{"formula": "CsAsF6", "sg": "No. 148", "xc": "r²SCAN", "formation energy [eV atom⁻¹]": -2.7}
{"formula": "Cd2TiO4", "sg": "No. 95", "xc": "r²SCAN", "formation energy [eV atom⁻¹]": -2.1}
{"formula": "ZrNiAl-type ScRuSi", "xc": "r²SCAN", "formation energy [eV atom⁻¹]": -1.0}
{"formula": "BaMgF4", "sg": "No. 63", "xc": "r²SCAN+rVV10", "formation energy [eV atom⁻¹]": -4.1}
{"formula": "BiSc(BO3)2", "sg": "No. 148", "xc": "r²SCAN", "formation energy [eV atom⁻¹]": -2.6}
{"formula": "Li4Ca3Si2N6", "sg": "No. 12", "xc": "r²SCAN", "formation energy [eV atom⁻¹]": -1.2}
{"formula": "CeO", "sg": "Fm-3m", "case": "no spin", "xc": "r²SCAN", "formation energy [eV atom⁻¹]": -3.1}
{"formula": "B2 ScAl", "xc": "r²SCAN", "formation energy [eV atom⁻¹]": -0.5}
{"formula": "rock-salt LaSb", "sg": "Fm-3m", "xc": "r²SCAN+rVV10", "formation energy [eV atom⁻¹]": -1.5, "measured": "formation enthalpy = -261.1 kJ/mol (300 K, direct-reaction isoperibol calorimetry)"}
{"formula": "ZrVCl6", "sg": "P-31m", "xc": "r²SCAN+D4", "formation energy [eV atom⁻¹]": -2.0}
{"formula": "Sr2CdTeO6", "sg": "P21/c", "xc": "HSEsol", "formation energy [eV atom⁻¹]": -2.1}
{"formula": "TaFeGe", "sg": "No. 62", "case": "NM calculation", "xc": "r²SCAN", "formation energy [eV atom⁻¹]": -0.2}
{"formula": "CuAgAu2", "sg": "P4/mmm", "xc": "r²SCAN", "formation energy [eV atom⁻¹]": -0.1}
{"formula": "Cu2ZnSiTeS3", "sg": "No. 1", "xc": "r²SCAN+rVV10", "formation energy [eV atom⁻¹]": -0.5}
{"formula": "W2Si", "sg": "Fddd", "xc": "GGA-PBEsol", "formation energy [eV atom⁻¹]": -0.2}
{"formula": "V2WMo", "sg": "No. 216", "xc": "r²SCAN", "formation energy [eV atom⁻¹]": -0.1}
{"formula": "Ni2Ta8O15", "sg": "No. 15", "xc": "r²SCAN", "formation energy [eV atom⁻¹]": -2.4}
{"formula": "HgP", "sg": "No. 12", "xc": "r²SCAN", "formation energy [eV atom⁻¹]": 0.1}
{"formula": "Sr2Fe2O5", "sg": "No. 69", "xc": "r²SCAN+U", "formation energy [eV atom⁻¹]": -2.4, "measured": "Sr2Fe2O5 (Ima2): formation enthalpy = -509.6 kcal/mol (298 K)"}
{"formula": "PbSb2O6-type MnSb2O6", "xc": "HSE", "formation energy [eV atom⁻¹]": -1.5}
{"formula": "CuC6N2H16Br4", "sg": "P-1", "xc": "r²SCAN+rVV10", "formation energy [eV atom⁻¹]": -0.3}
{"formula": "La3BiO6", "sg": "R-3", "xc": "r²SCAN", "formation energy [eV atom⁻¹]": -3.1}
{"formula": "LiSCN", "sg": "No. 62", "xc": "r²SCAN+rVV10", "formation energy [eV atom⁻¹]": -0.5}
{"formula": "V6W5Ir", "sg": "No. 71", "xc": "r²SCAN", "formation energy [eV atom⁻¹]": -0.2}